{"compound": "Hf4SnS7Se3", "space_group": "P3m1", "system": "+2.4% uniaxial strain along [11-20], other dimensions held", "method": "rev-vdW-DF2", "energy relative to the unstrained cell [meV/atom]": 5.025, "uniaxial stress, positive in tension [GPa]": 2.960}
{"compound": "calcium carbide (CaC2)", "space_group": "P-1", "method": "HSE06@PBE", "calculated band gap [eV]": 2.64}
{"compound": "Co7Ti2", "space_group": "Fmmm", "method": "PET-OMat-S (machine-learned potential)", "formation energy [eV/atom]": -0.20}
{"compound": "Sn2H6Cl5SeTa", "space_group": "Cmc21", "method": "PBEsol0+SOC", "calculated band gap [eV]": 4.01}
{"compound": "Ti4C2AsSe", "space_group": "P-6m2", "method": "RPA@r2SCAN", "formation energy [eV/atom]": -1.06}
{"compound": "La2Sc3Ga2N7", "space_group": "I4mm", "method": "GGA-PBEsol", "density of states within about 0.4 eV of the Fermi level [states/eV per atom]": 0.245}
{"compound": "Ni2RuGe4", "space_group": "R-3m", "method": "r²SCAN", "formation energy [eV/atom]": -0.14}
{"compound": "magnesium indium sulfide (MgIn2S4)", "space_group": "I422", "system": "at 4 gigapascals", "method": "GGA-PBEsol", "onset of strong absorption (10 per μm) [eV]": 2.551, "reflectance at 589 nm [%]": 29.52, "refractive index at 589 nm": 3.369, "extinction coefficient at 589 nm": 0.178, "refractive index at 193 nm": 2.062, "extinction coefficient at 193 nm": 2.201}
{"compound": "Hf2NbV3N6", "space_group": "P3m1", "system": "cell parameters taken from Cr3NbHf2N6", "method": "GGA-PBEsol", "calculated band gap [eV]": 0.00}
{"compound": "Au2InBi2", "space_group": "P63/mmc", "system": "at 8 GPa", "method": "MS-B86bl", "volume [Å³/atom]": 23.8}
{"compound": "CsGaSe3", "space_group": "Cc", "method": "r²SCAN", "hole mass (harmonic mean over directions) [m_e]": 1.517}
{"compound": "ZnMg3O4", "space_group": "R-3m", "method": "r²SCAN", "formation energy [eV/atom]": -2.67}
{"compound": "Ti10Mn8FeMo", "space_group": "I4/mmm", "method": "MACE-MPA-0 (machine-learned potential)", "bulk modulus [GPa]": 165}
{"compound": "MoSeTe", "space_group": "Pm", "system": "-1.5% (001) biaxial strain", "method": "rev-vdW-DF2", "density of states within about 0.4 eV of the Fermi level [states/eV per atom]": 0.321, "energy relative to the unstrained cell [meV/atom]": 5.038, "mean in-plane stress, positive in tension [GPa]": -2.381}
{"compound": "Ni2CoRuSi8", "space_group": "R-3m", "system": "at 6 gigapascals", "method": "HSE", "density of states within about 0.4 eV of the Fermi level [states/eV per atom]": 0.199}
{"compound": "K3Rb3H4Br2", "space_group": "C2", "method": "HSE", "remark": "doubtful", "hole mass (harmonic mean over directions) [m_e]": 2.961}
{"compound": "CuCo3LaC", "space_group": "P6/mmm", "method": "PBEsol+DMFT", "largest lasting moment of a d shell in the paramagnet [μB]": 0.225, "largest instantaneous moment of a d shell [μB]": 1.442, "mass enhancement of the quasiparticles": 1.459}
{"compound": "Ti3SbTe6", "space_group": "R-3", "method": "r²SCAN", "density [g/cm³]": 5.807, "mean distance to the nearest neighbour [Å]": 2.813, "lattice constant a [Å]": 6.728, "lattice constant c [Å]": 22.56, "mean distance from the Sb site to its 6 nearest neighbours [Å]": 3.091}
{"compound": "CoInSb", "space_group": "F-43m", "method": "WC", "density of states within about 0.2 eV of the Fermi level [states/eV per atom]": 0.651, "mean Fermi velocity [10⁵ m/s]": 4.887}
{"compound": "RhVTa5Sb", "space_group": "Pmm2", "method": "GGA-PBEsol", "bulk modulus [GPa]": 211}
{"compound": "Lu3NbO7", "space_group": "Pnma", "method": "SOGGA11", "hole mass (harmonic mean over directions) [m_e]": 1.506}
{"compound": "rutile VO2", "space_group": "P42/mnm", "system": "-0.75% uniaxial strain along [110]", "method": "GGA-PBEsol", "volume [Å³/atom]": 9.6, "experimental value": "unstrained VO2 (P42/mnm): volume = 9.77 Å³/atom (diffraction)"}
{"compound": "AlCu11", "space_group": "C2/m", "method": "HSE", "volume [Å³/atom]": 12.2}
{"compound": "Ru6Nb2Ta3Cu", "space_group": "P4mm", "method": "HISS", "density of states within about 0.4 eV of the Fermi level [states/eV per atom]": 0.269}